| formula | space group | experiment | theory | result |
|---|---|---|---|---|
| tetragonal intermetallic Pd3AgAu4 | I4/mmm, no. 139 | - | r2SCAN | ε2^inter(0.5 eV) 108; ε2^inter(0.75 eV) 35; ε2^inter(1 eV) 28; ε2^inter(1.25 eV) 23; ε2^inter(1.5 eV) 21; ε2^inter(2 eV) 15 |
| orthorhombic potassium lead oxide K2PbO3 | Cmc21, no. 36 | - | r2SCAN | energy above the convex hull 29 meV per atom; cohesive energy per atom 3.55 eV atom⁻¹; mass density 4.98 g/cm3; E_form (SOC) -1.339 eV atom⁻¹ |
| rhombohedral potassium manganese rhodium sulfide K3MnRh3S8 | R-3m, no. 166 | - | r2SCAN | energy separation to the next valence band of the same spin 0.00 eV |
| tetragonal barium strontium chromium oxide BaSr2CrO5 | I4/mcm, no. 140 | - | r2SCAN+U | 11 component of the elastic stiffness tensor in Voigt notation 148 GPa; 12 component of the elastic stiffness tensor in Voigt notation 41.3 GPa; 13 component of the elastic stiffness tensor in Voigt notation 61.6 GPa; 33 component of the elastic stiffness tensor in Voigt notation 162 GPa; 44 component of the elastic stiffness tensor in Voigt notation 61.2 GPa; 66 component of the elastic stiffness tensor in Voigt notation 42.2 GPa |
| PrZnSbO | P4/nmm | - | r2SCAN | unsigned quadrupole coupling constant (QCC) of Sb 42.5 MHz; maximum antimony nuclear quadrupole resonance (NQR) frequency 12.7 MHz; oxygen electric field gradient (Vzz) 0.115 ×10²¹ V/m²; oxygen electric field gradient (EFG) asymmetry parameter 0.00; unsigned quadrupole coupling constant (QCC) of O 0.071 MHz; maximum oxygen nuclear quadrupole resonance (NQR) frequency 0.021 MHz |
| Hf2Al3Ge2 | C2/m | - | r2SCAN | calculated E_gap 0.00 eV |
| monoclinic barium uranium niobium oxide Ba2UNbO6 | C2/m, no. 12 | - | r2SCAN+U | electronic density of states at the Fermi level N(EF) 0.27 per eV per atom |
| orthorhombic CH4N3Rb | Pnma, no. 62 | - | r2SCAN+rVV10 | bulk elastic modulus 28 GPa |
| rhombohedral rubidium iridium telluride RbIrTe2 | R-3m, no. 166 | - | r2SCAN+rVV10 | mean Bader effective charge QB of Rb 0.74 e; mean Bader effective charge QB of Ir -0.30 e; mean Bader effective charge QB of Te -0.22 e |
| monoclinic CuO12P4Zn | C2/c, no. 15 | - | r2SCAN+U | calculated min. direct gap 2.60 eV |
| tetragonal intermetallic CaIrSn | P4/nmm, no. 129 | - | r2SCAN | mean Bader effective charge QB of Ca 1.36 e; mean Bader effective charge QB of Ir -1.15 e; mean Bader effective charge QB of Sn -0.21 e |
| K2UO2(C2O4)(SO4)·3H2O | P-1 | - | r2SCAN+U shifted to the HSE06 gap | static refractive index n(0) 1.58; ε_inf 2.51; n at 589 nm 1.60; Δn (long-wavelength limit) 0.032; birefringence Δn at 589 nm 0.041; Abbe number Vd 37 |
| monoclinic GeO2 | C2/c, no. 15 | - | r2SCAN | hole mass 2° off [10−1] 4.3 mₑ; hole mass 2° off [101] 5.4 mₑ; b-axis hole mass mh,b 16 mₑ |
| trigonal lithium silver technetium oxide LiAgTc2O8 | P-3m1, no. 164 | - | r2SCAN | minimum technetium–oxygen bond distance d_min 1.70 Å; minimum lithium–oxygen bond distance d_min 2.11 Å; minimum silver–oxygen bond distance d_min 2.46 Å |
| monoclinic cesium potassium zinc chloride CsKZnCl4 | P21/m, no. 11 | - | r2SCAN+rVV10 | chlorine 3p occupation number per atom 5.7; barycentre of the filled part of the Cl 3p band referenced to the valence band edge Ev -1.18 eV |
| monoclinic Eu4K2Na2O13Ta2 | C2/c, no. 15 | volume = 14.89 Å³/atom (294 K, diffraction) | r2SCAN | cell volume per atom 14.9 A^3/atom |